First-principles data

Calculations on C<sub>2</sub>HfSi (space group P6<sub>3</sub>mc) (biaxially strained by +0.8% in the (0001) plane) with PBEsol yield an effective mass of electrons of 0.31 m0.
With rSCAN, we obtain for C<sub>2</sub>NbV (space group P-6m2) a calculated VBM–CBM gap of 0.00 eV.
Calculations on hcp Ag (space group P63/mmc) with PBE yield an incompressibility of 91 GPa. Measurements on Ag (Fm-3m) find a bulk modulus of 105 GPa.
With rev-vdW-DF2, we obtain for bcc In a cell volume per atom of 27.6 A^3/atom. In the lab, In (I4/mmm) shows a volume of 25.49 Å³/atom (diffraction).
With PET-OMat-S (machine-learned potential), we obtain for Al<sub>2</sub>Cu<sub>4</sub>Ni (space group R3m) a second-order elastic constant C<sub>44</sub> of 46.53 GPa, a polycrystalline Poisson's ratio ν (Hill average) of 0.344, a longitudinal wave speed c<sub>L</sub> in a polycrystal of 5.184 km s⁻¹, a polycrystalline shear wave velocity of 2.529 km s⁻¹ and a θ<sub>D</sub>^el of 363.7 K.
Calculations on MgCd2S3 (space group P63mc) (at 3 GPa) with SevenNet-l3i5 (machine-learned potential) yield a cell volume per atom of 23.9 A^3/atom.
Calculations on RuSe<sub>2</sub> (space group P-3m1) with LDA yield a cell volume per atom of 18.7 A^3/atom. Measurements on RuSe2 (Pa-3) find a volume of 17.42 Å³/atom (diffraction).
Calculations on CoCu<sub>2</sub>Pt (space group P4mm) with vdW-DF-C09 (remark: doubtful: it includes the strain energy of another functional's geometry) yield an E<sub>form</sub> of 0.01 eV/atom.
Calculations on Na3GaO3 (space group C2/m) with PBEsol yield an effective mass of electrons of 0.36 m0.
Calculations on Cu<sub>7</sub>InO<sub>4</sub> (space group P2/m) (biaxially strained by +3% in the (100) plane) with MACE-MPA-0 (machine-learned potential) yield a cell volume per atom of 14.4 A^3/atom.
With PBE, we obtain for Cu<sub>3</sub>Sn (space group P-6m2) (fixed Au<sub>3</sub>Sn cell) a density of states within about 0.2 eV of the Fermi energy of 0.366 states/eV per atom.
With LDA, we obtain for AlAs<sub>2</sub>In<sub>2</sub>P (space group Cm) (under 3 GPa) a cell volume per atom of 23.8 A^3/atom.